We ran vdW-DF-C09 on HfZrN2 (P-6m2) (ε_[0001] = +3.6%, uniaxial) (remark: doubtful) and found that its avg. Fermi velocity vF is 5.641 10⁵ m/s.
We ran PBEsol on PtMn (P4/mmm) (ε_[001] = +1%, uniaxial) (remark: doubtful: the run may have ended in a false, metastable or unconverged electronic or spin state) and found that its DOS within ~0.4 eV of EF is 0.596 states/eV per atom, its largest atomic spin magnetic moment is 3.441 μB, its total energy per atom referenced to zero strain is 0.707 meV per atom and its tension-positive uniaxial stress is 1.840 GPa. Experimentally, unstrained PtMn (tetragonal, P4/mmm) has an ordered moment of 4.3 μB (for Mn, 290 K).
We ran r2SCAN on rock-salt PbSe (Fm-3m) (at 4 GPa) and found that its theoretical electronic band gap is 0.44 eV. When PbSe (cubic, Fm-3m) at ambient pressure is measured, the band gap is 0.27 eV (300 K).
When PdPtTe4O10 (P-1) is calculated with rVV10, the E_form is -0.91 eV/atom.
When Ti4TaN5 (Immm) is calculated with SevenNet-0 (machine-learned potential), the Voigt–Reuss–Hill shear modulus is 119.9 GPa, the VRH-averaged elastic modulus E is 317.4 GPa, the Hill-averaged Poisson ratio is 0.324, the polycrystalline longitudinal elastic wave velocity vl is 7.867 km s⁻¹, the aggregate shear-wave velocity VS is 4.017 km s⁻¹ and the θD from elastic constants is 624.3 K.
We ran EAM (force field) on Fe2NiCu (Cm) (remark: without LO-TO splitting) and found that its ω_max(Γ) is 283 cm^-1.
When HoCr12B6 (R-3m) is calculated with PBE, the E_form is -0.14 eV/atom.
We ran PBE on Li2TbMn6Cu3 (Ama2) and found that its V/N is 15.2 Å³ per atom.
When Fe3Se4 (C2/m) (+1.6% biaxial strain in the (010) plane, other dimensions held) is calculated with PBEsol, the DOS within ~0.2 eV of EF is 0.879 states/eV per atom, the spin polarization P close to the Fermi level is -38.44 % and the largest atomic spin magnetic moment is 1.706 μB. As measured, unstrained Fe3Se4 (monoclinic Cr3S4 type, C2/m) has an ordered moment of 2.27 μB (powder, for Fe, 4.2 K, neutron diffraction).
When RbGaSiO4 (P6_3) is calculated with MACE-MPA-0 (machine-learned potential), the Voigt–Reuss–Hill shear modulus is 35.01 GPa, the VRH-averaged elastic modulus E is 88.16 GPa, the second-order elastic constant C11 is 98.09 GPa, the second-order elastic constant C12 is 33.92 GPa, the second-order elastic constant C13 is 33.28 GPa and the second-order elastic constant C33 is 164.6 GPa.
We ran PET-OMAD-S (machine-learned potential) on Ru5Pt (P-6m2) (+0.75% equibiaxial strain in (0001)) and found that its V/N is 13.7 Å³ per atom.
When BaCaNb2O6 (P4/mmm) is calculated with SevenNet-l3i5 (machine-learned potential) (remark: without LO-TO splitting), the ω_max(Γ) is 623 cm^-1.
We ran HSEsol on AlBN2 (Pmmn) and found that its theoretical Eg^dir is 4.974 eV.
When K2WO4 (C2/m) is calculated with PBE, the hole effective mass (harmonic mean over directions) is 3.085 m0.
We ran SevenNet-l3i5+D3(BJ) (machine-learned potential) on ZnB2I8 (P-3m1) and found that its V/N is 37.5 Å³ per atom.
We ran PBE+U on Cr2SbO5 (I4_1/amd) and found that its lattice parameter a is 5.895 Å and its c-axis lattice parameter is 12.74 Å.
We ran EAM (force field) on Ta4MoWCo2 (P4/mmm) (+1.5% equibiaxial strain in (110)) and found that its V/N is 16.0 Å³ per atom.
When rutile vanadium(IV) oxide (P4_2/mnm) (-1.2% equibiaxial strain in (001)) is calculated with MACE-MPA-0 (machine-learned potential) (remark: doubtful: it relaxed to a cell whose proportions differ from the given one's by over 8%), the V/N is 10.2 Å³ per atom. In experiments on unstrained VO2 (P42/mnm), the volume is 9.77 Å³/atom (diffraction).
We ran PBE on 2H-copper indium oxide and found that its theoretical electronic band gap is 0.46 eV.
We ran PBE on Mn3As2P10 (P2_1/c) and found that its V/N is 15.6 Å³ per atom.
We ran PBEsol on BiCuCoSn (P3m1) and found that its E_form is 0.03 eV/atom.
When indium gallium zinc oxide (R3m) is calculated with PBE, the V/N is 12.2 Å³ per atom.
When PbGe7 (Pmm2) (strained +3% in shear between [100] and [010]) is calculated with PBEsol, the theoretical electronic band gap is 0.00 eV.
When YGaAlN3 (Imm2) is calculated with GW (G₀W₀@PBE), the theoretical electronic band gap is 2.15 eV.